First-principles data

SrO2, (100) film, about 10 Å thick by DFT (PBEsol) -> unit cell dimension a 4.859 Å, cell parameter along the b axis 8.150 Å, avg. NN distance rNN 1.806 Å, out-of-plane distance between the outermost atoms 9.010 Å
Al3FeSc12 (P4/mmm, no. 123) by DFT (PBEsol) -> unit cell dimension a 4.360 Å, length of lattice vector c 17.29 Å
β1-Cu3Al (Fm-3m), Mg substituting for Cu (next to 4 Al and 4 Cu), 1 in 24 by DFT (r2SCAN) -> unit cell dimension a 5.818 Å, mean distance between the dopant and its 8 nearest neighbours 2.615 Å, relative change in mean atomic volume 1.886 %
AlB2P2As (C2), N substituting for P (next to 2 Al and 2 B), 1 in 12 by hybrid DFT (HSE06) -> unit cell dimension a 10.70 Å, cell parameter along the b axis 4.893 Å, length of lattice vector c 6.873 Å, mean distance between the dopant and its 4 nearest neighbours 1.832 Å, relative change in mean atomic volume -3.356 %
antiperovskite ZnNi3N by DFT (r2SCAN) -> unit cell dimension a 3.730 Å [measured: a = 3.756 Å (cubic anti-perovskite)]
In4PAs3 (Pm, no. 6), Si(P) defect, 1 of 4 replaced by DFT (r2SCAN) -> unit cell dimension a 7.037 Å, cell parameter along the b axis 4.278 Å, length of lattice vector c 7.404 Å, mean distance between the dopant and its 4 nearest neighbours 2.570 Å, relative change in mean atomic volume 0.375 %
Sc3P (Pnma, no. 62), Mg(Sc) defect (3-fold site), 1 of 24 replaced by DFT (r2SCAN) -> unit cell dimension a 6.788 Å, cell parameter along the b axis 8.447 Å, length of lattice vector c 5.747 Å, relative change in mean atomic volume -0.228 %
Zn6NbTi5 (Immm, no. 71) by DFT (PBEsol) -> unit cell dimension a 3.956 Å, cell parameter along the b axis 7.632 Å, length of lattice vector c 11.87 Å, mass density 6.714 g/cm³, avg. NN distance rNN 2.735 Å, minimum distance between any two atoms 2.723 Å
PdPtMg2 (Cmmm, no. 65) by DFT (r2SCAN) -> unit cell dimension a 6.045 Å, cell parameter along the b axis 6.832 Å, length of lattice vector c 3.008 Å
rhombohedral GaLaO3 (R-3c, no. 167) by DFT (r2SCAN) -> unit cell dimension a 5.539 Å, length of lattice vector c 13.36 Å [measured: a = 5.543, c = 13.433 Å (diffraction)]
2H-MoTe2, Se(Te) defect, Se doping level: 2.78% by r²SCAN+rVV10 -> unit cell dimension a 3.535 Å, length of lattice vector c 14.17 Å, mean distance between the dopant and its 3 nearest neighbours 2.544 Å, relative change in mean atomic volume -0.472 %
Pd3Na2O4 (Immm, no. 71), Ga(Pd) defect (site 2 of 2), 1 of 12 replaced by DFT (PBEsol) -> unit cell dimension a 3.042 Å, cell parameter along the b axis 5.470 Å, length of lattice vector c 13.15 Å, mean distance between the dopant and its 4 nearest neighbours 1.973 Å, relative change in mean atomic volume 0.175 %